WTiN in Pmn21, orthorhombic by DFT-r2SCAN (remark: without LO-TO splitting) → highest phonon wavenumber at q = 0 (without LO–TO splitting) 615 cm⁻¹
C15 Au2Bi by DFT-PBEsol (remark: without LO-TO splitting) → highest phonon wavenumber at q = 0 (without LO–TO splitting) 189 cm⁻¹
SnGeSe4 in I-4, tetragonal by DFT-PBEsol (remark: without LO-TO splitting) → highest phonon wavenumber at q = 0 (without LO–TO splitting) 278 cm⁻¹
TiAgCu2 in I-4m2 by PET-OMat-S (machine-learned potential) (remark: without LO-TO splitting) → highest phonon wavenumber at q = 0 (without LO–TO splitting) 243 cm⁻¹
InAlO3 in R3m, rhombohedral by PW91 (remark: without LO-TO splitting) → highest phonon wavenumber at q = 0 (without LO–TO splitting) 636 cm⁻¹
half-Heusler ScNiSb in F-43m, cubic by PET-OMAD-S (machine-learned potential) (remark: without LO-TO splitting) → highest phonon wavenumber at q = 0 (without LO–TO splitting) 245 cm⁻¹
Ti2CuAl in P4/mmm, tetragonal by DFT-PBEsol (remark: without LO-TO splitting) → highest phonon wavenumber at q = 0 (without LO–TO splitting) 368 cm⁻¹
zinc telluride, biaxially strained by +1.6% in the (001) plane, cell otherwise fixed by Stillinger-Weber (force field) (remark: without LO-TO splitting) → highest phonon wavenumber at q = 0 (without LO–TO splitting) 272 cm⁻¹ [experiment: unstrained ZnTe (zinc blende, F-43m): highest zone-centre phonon = 177 cm⁻¹ (single crystal, 300 K, off-resonance Raman)]
Ba2PI in R-3m, rhombohedral by PET-OMat-S+D3(BJ) (machine-learned potential) (remark: without LO-TO splitting) → highest phonon wavenumber at q = 0 (without LO–TO splitting) 207 cm⁻¹
rock salt cesium hydride in Fm-3m, cubic by DFT-PBE (remark: without LO-TO splitting) → highest phonon wavenumber at q = 0 (without LO–TO splitting) 352 cm⁻¹
gamma-MoC in P-6m2, at 2.5 GPa by DFT-PBEsol (remark: without LO-TO splitting) → highest phonon wavenumber at q = 0 (without LO–TO splitting) 615 cm⁻¹
AgMo in P4/nmm, tetragonal by PET-OMat-S (machine-learned potential) (remark: without LO-TO splitting) → highest phonon wavenumber at q = 0 (without LO–TO splitting) 226 cm⁻¹
hcp magnesium, +0.5% (0001) biaxial strain by PBE+D3 (remark: without LO-TO splitting) → highest phonon wavenumber at q = 0 (without LO–TO splitting) 261 cm⁻¹ [experiment: unstrained Mg (hcp, P63/mmc): highest zone-centre phonon = 7.23 THz (290 K, Γ3+ mode, from force-constant fit to measured phonon data)]
sodium azide in R-3m, rhombohedral by DFT-PBEsol (remark: without LO-TO splitting) → highest phonon wavenumber at q = 0 (without LO–TO splitting) 2251 cm⁻¹
YZnPb in F-43m, cubic by PET-OMAD-S (machine-learned potential) (remark: without LO-TO splitting) → highest phonon wavenumber at q = 0 (without LO–TO splitting) 172 cm⁻¹
hexagonal close-packed silver, under uniaxial strain of +1% in the [1-100] direction by CHGNet 0.3.0 (machine-learned potential) (remark: without LO-TO splitting) → highest phonon wavenumber at q = 0 (without LO–TO splitting) 120 cm⁻¹
AgAl in P-3m1, trigonal by DFT-r2SCAN (remark: without LO-TO splitting) → highest phonon wavenumber at q = 0 (without LO–TO splitting) 337 cm⁻¹
TaNbN2 in Pmm2, orthorhombic by PET-OMat-S (machine-learned potential) (remark: without LO-TO splitting) → highest phonon wavenumber at q = 0 (without LO–TO splitting) 569 cm⁻¹
Ti3W3Al2 in R32, rhombohedral by PET-OMat-S (machine-learned potential) (remark: without LO-TO splitting) → highest phonon wavenumber at q = 0 (without LO–TO splitting) 312 cm⁻¹
layered lithium cobalt oxide in R-3m, rhombohedral, +0.75% (0001) biaxial strain by PET-OMAD-S (machine-learned potential) (remark: without LO-TO splitting) → highest phonon wavenumber at q = 0 (without LO–TO splitting) 589 cm⁻¹ [experiment: unstrained LiCoO2 (rhombohedral layered, R-3m): highest zone-centre phonon = 595 cm⁻¹ (Raman spectroscopy)]
In5Sn in R32 by DFT-PBEsol (remark: without LO-TO splitting) → highest phonon wavenumber at q = 0 (without LO–TO splitting) 107 cm⁻¹
antifluorite Rb2S in Fm-3m by DFT-PBEsol (remark: without LO-TO splitting) → highest phonon wavenumber at q = 0 (without LO–TO splitting) 146 cm⁻¹
Mo2AsP in P-6m2, hexagonal by DFT-r2SCAN (remark: without LO-TO splitting) → highest phonon wavenumber at q = 0 (without LO–TO splitting) 415 cm⁻¹
MoCo2Ag in P4/mmm, tetragonal by MACE-MPA-0 (machine-learned potential) (remark: without LO-TO splitting) → highest phonon wavenumber at q = 0 (without LO–TO splitting) 227 cm⁻¹